- ZnTe (F-43m), (001) plane strained biaxially by +1%: PET-OMAD-S (machine-learned potential) mean atomic volume 28.2 A^3/atom [experiment: unstrained ZnTe (F-43m): volume = 28.08 Å³/atom (diffraction)]
- Lu (P6₃/mmc), at p = 0.5 GPa: DFT (PBEsol) mean atomic volume 27.3 A^3/atom [experiment: Lu (P63/mmc) at ambient pressure: volume = 29.69 Å³/atom (diffraction)]